Within an independent-particle absorption spectrum (r²SCAN, shifted to HSE06's gap), CsMoAsO$_{6}$ in P4$_{3}$ is found to have a refractive-index anisotropy at 589 nm of 0.038, a real part of the complex refractive index at 589 nm of 2.35 and a calculated optical absorption edge minus bandgap of 0.12 eV.
Within r²SCAN+rVV10, from the optical spectrum, YCBr in C2/m is found to have a Drude plasma frequency of 3.76 eV.
Within r²SCAN+rVV10, WS$_{4}$ in Cm is found to have a D$_{calc}$ of 5.00 g/cc, a decomposition energy ΔE$_{d}$ (compound minus competing phases) of 47 meV/atom and a cohesive energy (E$_{coh}$) of 4.64 eV/atom.
Measurements on Mg2Ge (Fm-3m) find a density of 3.09 g/cm³ (cubic). cubic Mg$_{2}$Ge was studied in r2SCAN meta-GGA, where its D$_{calc}$ equals 3.12 g/cc, its decomposition energy ΔE$_{d}$ (compound minus competing phases) equals -101 meV/atom and its cohesive energy (E$_{coh}$) equals 2.79 eV/atom.
KCuO in Cmcm was studied in r2SCAN meta-GGA (remark: or more), where its m$_{h}$* along the heaviest direction equals 50 m0.
TiP-type ZrAs was studied in r2SCAN meta-GGA, where its spin polarization of the current (negative for minority spin) equals 0.0 %, its minimum directional plasma frequency equals 2.33 eV, its plasma frequency maximized over polarization directions equals 3.22 eV, its resistivity × mean free path (ρλ) equals 27.2 10⁻¹⁶ Ω m², its ρλ figure of merit along the optimum axis equals 23.7 10⁻¹⁶ Ω m² and its highest ρλ among the transport axes equals 38.5 10⁻¹⁶ Ω m².
Within perturbation theory (r²SCAN), BaPb$_{3}$Ti$_{4}$O$_{12}$ in I4mm (temperature: 300, bands: hse06, carriers: holes, doping: 19) is found to have an optical dielectric constant (AMSET input) of 5.8.
CsKNb$_{2}$O$_{6}$ in R3m was studied in r2SCAN meta-GGA, where its net magnetization equals 0.00 μ_B/atom.
Within r²SCAN, for the best-conducting or the mean polarisation, CuThCl in P$\bar{3}$m1 (remark: above a zero of ε1 at 1.48 eV that is too damped to count) is found to have a lowest plasmon resonance energy (max-conductivity or avg. polarization) of 11.32 eV.
Experimentally, NaCl (Fm-3m) has a band gap of 8.5 eV (NaCl type). NaCl was studied in r2SCAN meta-GGA, where its calculated minimum vertical gap between the valence and conduction bands equals 5.94 eV.
Tl$_{2}$O in P$\bar{3}$m1 was studied in r²SCAN+rVV10, where its net magnetization equals 0.00 μ_B/atom.
Si$_{12}$O$_{23}$ in P1 was studied in r2SCAN meta-GGA, where its ΔH$_{f}$ equals -2.95 eV/atom.
Within DFT (PBEsol), Th$_{2}$AgSi$_{3}$ in P$\bar{6}$m2 is found to have a phonon-limited resistivity along the most conductive direction at 300 K of 11.37 μΩ cm, an electrical resistivity anisotropy ratio (max/min) of 5.25, a phonon contribution to the electrical resistivity at 77 K (Ziman formula) of 1.99 μΩ cm, a phonon-limited TCR at 300 K of 0.39 % per K, a Drude relaxation time at 300 K of 19.0 fs and an unscreened plasma energy ħω_p calculated with the PBEsol functional of 4.07 eV.
Ba$_{3}$B$_{2}$Se$_{6}$ in R$\bar{3}$c was studied in r²SCAN+rVV10, where its calculated Kane energy at the minimum direct band gap equals 0.00 eV.
Experimentally, NaNbO3 (Pbcm) has a smallest direct gap of 4.45 eV (295 K, spectroscopic ellipsometry). NaNbO$_{3}$ in R3m was studied in r²SCAN+rVV10, where its calculated minimum vertical gap between the valence and conduction bands equals 3.82 eV.
Within r²SCAN+rVV10, Sc$_{3}$ReC$_{4}$ in Immm is found to have a ΔH$_{f}$ of -0.55 eV/atom.
Within DFT (PBEsol), KNb$_{3}$S$_{6}$ in P2$_{1}$/m is found to have a ΔH$_{f}$ of -1.27 eV/atom.
ZrVO$_{3}$(PO$_{4}$) in P$\bar{1}$ was studied in r2SCAN meta-GGA, where its ΔH$_{f}$ equals -2.88 eV/atom.
Within HSE06 hybrid DFT, NaBi3O4Br2 in Amm2 is found to have a calculated minimum vertical gap between the valence and conduction bands of 3.83 eV.
Within r2SCAN meta-GGA, Pt$_{4}$SeS$_{3}$ in P$\bar{4}$m2 is found to have a volume of 19.4 Å³/atom.
LiMgBN$_{2}$ in I$\bar{4}$m2 was studied in r2SCAN meta-GGA, where its low-frequency dielectric constant equals 5.3.
Li$_{2}$UO$_{4}$ in C2/m (temperature: 300) was studied in Boltzmann equation in PET-OMat, on a structure that the potential relaxed and DFT didn't, where its wave-like tunneling fraction of κ$_{L}$ at 300 K from the Boltzmann transport equation with a machine learning potential equals 3 %, its MLIP-BTE ratio of four-phonon to total scattering for heat-conducting modes at T = 300 K equals 8 % and its phonon mean-free-path at a normalised accumulated thermal conductivity of 0.5 at 300 K (Peierls–Boltzmann equation, ML interatomic potential) equals 37.5 nm.
In the lab, CaHgPb (P63/mmc) shows a volume of 25.62 Å³/atom (diffraction). Within r2SCAN meta-GGA, CaHgPb in P6$_{3}$mc is found to have a volume of 27.9 Å³/atom.
Within r²SCAN+rVV10, kesterite Cu$_{2}$ZnGeTe$_{4}$ is found to have a ΔH$_{f}$ of -0.21 eV/atom.
LuPdGe in P-62m was studied in r²SCAN, for the best-conducting or the mean polarisation, where its lowest plasmon resonance energy (max-conductivity or avg. polarization) equals 15.91 eV.
Within r²SCAN, for the best-conducting or the mean polarisation, CaCu$_{2}$As$_{2}$ in I4/mmm (remark: above a zero of ε1 at 0.75 eV that is too damped to count) is found to have a lowest plasmon resonance energy (max-conductivity or avg. polarization) of 15.33 eV.
Within HSE06 hybrid DFT, AgTiO(AsO$_{4}$) in Pna2$_{1}$ is found to have a calculated band gap of 4.06 eV.
Within DFT (PBEsol), CaIn$_{7}$Sn in Fmm2 is found to have a volume of 25.7 Å³/atom.
Within r2SCAN meta-GGA, AgSb$_{6}$PTe$_{2}$ in R$\bar{3}$m is found to have a spectral width of the hyperbolic region of 0.00 eV, a chroma √(a*² + b*²) of 1, a L* of 95, a CIELAB a* of -1, a CIELAB b* of 0.00 and a minimum ħω_p over polarizations of 4.28 eV.
Within r²SCAN+rVV10, from the Fermi surface, Ba$_{3}$SnN in P6$_{3}$/mmc is found to have a ⟨ħω_p⟩ of 2.17 eV.
Within DFT (PBEsol), Ir$_{3}$AgZn$_{2}$Al$_{2}$ in P4/mmm is found to have a phonon-limited resistivity along the most conductive direction at 300 K of 5.77 μΩ cm, an electrical resistivity anisotropy ratio (max/min) of 1.25, a phonon contribution to the electrical resistivity at 77 K (Ziman formula) of 1.06 μΩ cm, a phonon-limited TCR at 300 K of 0.36 % per K, a Drude relaxation time at 300 K of 25.7 fs and an unscreened plasma energy ħω_p calculated with the PBEsol functional of 5.55 eV.
Mo$_{2}$O$_{6}$·H$_{2}$O in P$\bar{1}$ was studied in r²SCAN+rVV10, where its calculated band gap equals 2.47 eV.